DFT results

SrLaZnSbO6 (No. 216) / HSE06@PBE / calculated direct band gap: 3.911 eV
WMo3S7Se (No. 156) / vdW-DF-C09 / calculated direct band gap: 1.285 eV
Al6Sb5As (No. 6), -1.5% uniaxial strain along [100] / HSE06@PBE / calculated direct band gap: 1.248 eV
cubic Ag2O (Pn-3m) / DFT-LDA (remark: doubtful: the gap is so narrow that the bands may be crossed or inverted) / calculated direct band gap: 0.107 eV [expt.: band gap 1.46 eV (p-type)]
corundum-type In2O3 (R-3c), -2% biaxial strain in the (0001) plane / HSE06@PBE / calculated direct band gap: 2.505 eV [expt.: unstrained In2O3 (cubic bixbyite, Ia-3): band gap 2.9 eV]
yttrium gallium nitride Y3Ga4N7 (No. 12) / DFT (PBEsol) / calculated direct band gap: 1.735 eV
FeAs2 (Pnnm) / DFT (PBEsol) / calculated direct band gap: 0.455 eV
strontium cadmium sulfide SrCd4S5 (No. 166), at 1.5 GPa / mBJ / calculated direct band gap: 2.279 eV
SnPtS2Se2 (P3m1) / HSE06@PBE / calculated direct band gap: 1.569 eV
BN (No. 42) / TASK / calculated direct band gap: 6.095 eV [expt.: BN (hexagonal (layered), P63/mmc): smallest direct gap 6.42 eV (film, 300 K, photocurrent excitation spectroscopy)]
AlBN2 (No. 160) / r2SCAN meta-GGA / calculated direct band gap: 4.628 eV
rock-salt NaF (No. 225), -2% uniaxial strain along [110] / vdW-DF-cx / calculated direct band gap: 6.261 eV [expt.: unstrained NaF (NaCl structure, Fm-3m): band gap 11.6 eV]